DFT results

Ta3Nb4 (I4/mmm), -1.5% biaxial strain in the (110) plane by HSE06 hybrid DFT -> calculated energy gap 0.0 eV
Mg4Hg2SeTe5 (#156) by GGA-PBEsol -> ΔEf -0.6 eV per atom
RhCuIr2Ba2B4 (#21) by r2SCAN meta-GGA -> DOS near EF (about ±0.2 eV) 0.436 states/eV per atom
Al3WTa2 (#166) by rMS-RPBEl -> DOS near EF (about ±0.2 eV) 0.620 states/eV per atom
CuNiCaLa (#38) by DFT-LDA (remark: doubtful) -> mean magnitude of the group velocity on the Fermi surface 3.519 10⁵ m/s
CrB-type nickel monoboride, under uniaxial strain of -4.5% in the [010] direction by HISS -> calculated energy gap 0.0 eV; vs experiment: unstrained NiB (Cmcm): band gap 0 eV (metallic, no gap)
TlLiSSe (#9) by GGA-PBEsol -> Debye temperature (elastic) 176.2 K
PdIr2Ge3 (#123) by GGA-PBEsol -> elastic stiffness coefficient c33 210.2 GPa, elastic stiffness coefficient c44 28.85 GPa, Drude plasma energy ħω_p averaged over directions 5.583 eV, ωp (basal plane) 5.319 eV, ħω_p,c 6.077 eV, ρ0λ averaged over transport directions 9.069 10⁻¹⁶ Ω m²
Sr2PBr (#141) by r2SCAN meta-GGA -> directionally averaged hole effective mass (harmonic mean) 0.760 m₀, highest Gamma-point phonon wavenumber of the calculated cell 260.6 1/cm
TiSi2C3 (P3m1), -3% uniaxial strain along [0001] by GW (G0W0@r²SCAN) -> calculated energy gap 1.9 eV
Al5C3N (#186), (0001) in-plane biaxial strain of -2% by GGA-PBEsol -> static relative permittivity 14
Fe2TlNaS4 (#8) by MS0 (remark: not the ground state; doubtful) -> V/N 22 Å^3/atom
ordered BeCd0.5Zn0.5Se2 (#156) by GGA-PBEsol -> effective mass of electrons 0.15 m₀
Cu3TlS2 (#164), fixed KCu3S2 cell by DSH -> calculated Eg (direct) 2.443 eV
W5TaAl2 (P-4m2) by GGA-PBEsol -> ΔEf -0.1 eV per atom
CsFrAt2 (#123), (001) in-plane biaxial strain of +1.6% by r2SCAN meta-GGA -> lattice strain perpendicular to the (001) planes -0.817 %
PbSn3In4 (#21) by GGA-PBEsol (remark: doubtful: the k-mesh, or the interpolation on it, may be too coarse) -> lattice parameter along the a axis 6.809 Å, b lattice parameter 9.081 Å, unit-cell parameter c 6.887 Å
AsO2 (arsenic dioxide) (#15) by GGA-PBEsol (remark: without LO-TO splitting) -> highest-frequency Γ mode without LO–TO splitting 778 1/cm
β-Nb2C (P-31m) by HSE06 hybrid DFT -> V/N 14 Å^3/atom
RhTaTi2 (#123) by MS1 -> V/N 16 Å^3/atom
GaRhSr2 (#160) by SevenNet-l3i5 (machine-learned potential) -> lowest optical phonon frequency at Γ (imaginary shown as negative) 62.71 1/cm
YTlSe2 (P63/mmc) by PET-OMAD-S (machine-learned potential) -> bulk modulus B0 42 GPa
HfTiCu (P4/nmm) by vdW-DF2 -> V/N 18 Å^3/atom
PbMoO4 (#198) by HSE06 hybrid DFT -> ΔEf -1.8 eV per atom; vs experiment: PbMoO4 (I41/a): formation enthalpy -1052 kJ/mol (solution calorimetry)
ordered Mg0.4Zn0.6S0.2Te0.8 (#160) by MACE-MPA-0+D3(BJ) (machine-learned potential) -> G_Hill 17.58 GPa, Young's modulus (Voigt–Reuss–Hill average) 47.17 GPa, elastic stiffness coefficient c11 79.20 GPa, elastic stiffness coefficient c12 38.30 GPa, elastic stiffness coefficient c13 32.10 GPa, elastic stiffness coefficient c33 84.54 GPa
ordered MgSnSe1.5Te0.5 (#8) by GGA-PBEsol -> V/N 25 Å^3/atom
Ni2CoPt6Zn3 (#12) by GGA-PBEsol -> Zn-site bond length averaged over the 12 nearest neighbours 2.671 Å
InNaP2Se3S3 (#1), fixed NaAlP2Se3S3 cell by r²SCAN+D3(BJ) (remark: without LO-TO splitting) -> highest-frequency Γ mode without LO–TO splitting 575 1/cm
GaYCaSi (#38) by mBEEF -> DOS near EF (about ±0.2 eV) 0.571 states/eV per atom
NiCuTa (#194) by LAK -> ΔEf 0.0 eV per atom
In2TlK3I6 (#8) by HSE06 hybrid DFT -> ρ 4.005 g/cc, average nearest-neighbor distance ⟨dNN⟩ 3.550 Å, lattice parameter along the a axis 8.515 Å, b lattice parameter 14.75 Å, unit-cell parameter c 9.122 Å, β (conventional cell) 108.1 °
Pb4SnTe5 (R-3m), -3% biaxial strain in the (0001) plane, other dimensions held by r2SCAN meta-GGA -> average nearest-neighbor distance ⟨dNN⟩ 3.178 Å, distance from tellurium to the closest atom in its first coordination shell 3.132 Å, first-shell Te bond distance (max.) 3.207 Å